We ran r²SCAN on Ce1 Rh1 Sn2 (space group Cmcm, orthorhombic) and found that its volume is 23.9 Å^3/atom. When Ni2 Y4 Zn3 (space group P2/m, monoclinic) is calculated with r²SCAN, the volume is 20.5 Å^3/atom. We ran r²SCAN on S4 Ti3 V1 (space group P2/m, monoclinic) and found that its volume is 15.3 Å^3/atom. When Sr2Cu2TeO6Br2 (space group P21/c) is calculated with r²SCAN, the volume is 17.8 Å^3/atom. In the lab, it shows a volume of 17.55 Å³/atom (291 K, diffraction). When Pa1 Sc1 Se4 (space group C2/m, monoclinic) is calculated with r²SCAN+rVV10, the volume is 28.1 Å^3/atom. When Ga1 I1 Ni1 O6 (space group P-31c, trigonal) is calculated with r²SCAN, the volume is 10.6 Å^3/atom. We ran r²SCAN+rVV10 on La3 N1 Sb3 (space group C2/m, monoclinic) and found that its volume is 29.1 Å^3/atom. When Ca1 Ir2 Zn3 (space group P6/mmm, hexagonal) is calculated with r²SCAN, the volume is 17.1 Å^3/atom.